DFT results

HSE06 predicts that a MgS₂(112̄0) slab in No. 166 (5.9 Å slab) has a CBM depth below vacuum of 3.30 eV.
PBEsol predicts that a L12 Fe₃Pd(111) slab (4.2 Å slab) has a net spin moment of 2.15 μB/atom.
LDA gives an ultrathin sheet of PbBi₂Te₄ in No. 160 (1L nanosheet) an energy of cleavage of 0.37 J/m^2.
r2SCAN+rVV10 predicts that Se_Mo⁰ in NbMoS₂Se₂ in No. 187 (24-atom cell, μ_i = μ_i(pure element)) (remark: doubtful: it includes the strain energy of another functional's geometry) has a formation energy E_f of 5.52 eV.
r2SCAN gives a (100) surface slab of RhCo (~8 Å thick ({0001} of the parent hexagonal lattice), outermost Co replaced by Ni) a calculated electronic band gap of 0.00 eV.
PBEsol predicts that HfZrSi₂SeS in No. 44 (remark: doubtful) has a Voigt–Reuss–Hill shear modulus of 83.03 GPa, a Hill-averaged Young's modulus of 202.7 GPa, a Hill-averaged Poisson ratio of 0.221, a v_L (polycrystal) of 5.730 km s⁻¹, a S-wave velocity of the polycrystalline material of 3.431 km s⁻¹ and a Debye temperature from elastic wave velocities of 438.3 K.
r2SCAN gives an AlBAs₂(112̄0) slab in No. 160 (9.2 Å slab) an ionisation energy of 5.13 eV.
PBEsol predicts that C_N (site 2 of 3) in HfZrTiN₃ in No. 5 (1 of 15 replaced) has an average DOS within approximately ±0.4 eV of the Fermi level of 0.366 states/eV per atom.
PBEsol gives InBPAs in No. 156 an average DOS within approximately ±0.2 eV of the Fermi level of 0.082 states/eV per atom.
PBE+SOC gives NbTiSiGe in No. 47 an average DOS within approximately ±0.4 eV of the Fermi level of 0.523 states/eV per atom.
PBE predicts that Vac_O⁰ (next to 3 Al and 1 Mg) in MgZnAl₄O₈ in No. 216 (28-atom cell, μ_i = μ_i(pure element)) has a formation energy E_f of 6.62 eV.
PBEsol gives Ga_Hf (site 1 of 2) in FeNiHf₂O₆ in No. 146 (Ga doping level: 12.5%) a calculated maximum gap around the Fermi energy of 0.980 eV and a calculated energy gap between occupied and unoccupied states of 0.000 eV.
PBEsol predicts that rhombohedral Bi in R-3m has a V/N of 34.3 Å³/atom. As measured, it has a volume of 35.39 Å³/atom (diffraction).
r2SCAN predicts that Cl_O (2-fold site) in sanmartinite (zinc tungstate) (1 of 16 replaced) has a lattice constant a of 4.766 Å, a b-axis length of 5.931 Å, a length of lattice vector c of 4.982 Å, a mean distance between the dopant and the closest atom of 2.280 Å and a ΔV_atom/V_atom of 6.832 %.
LDA predicts that a (10-10) film of TaMo3N4 (about 7 Å thick) has an average DOS within approximately ±0.2 eV of the Fermi level of 0.565 states/eV per atom.
rVV10 gives cadmium oxide (CdO) in No. 225 a bulk modulus K of 130 GPa. In experiments on it, the bulk modulus is 140 GPa.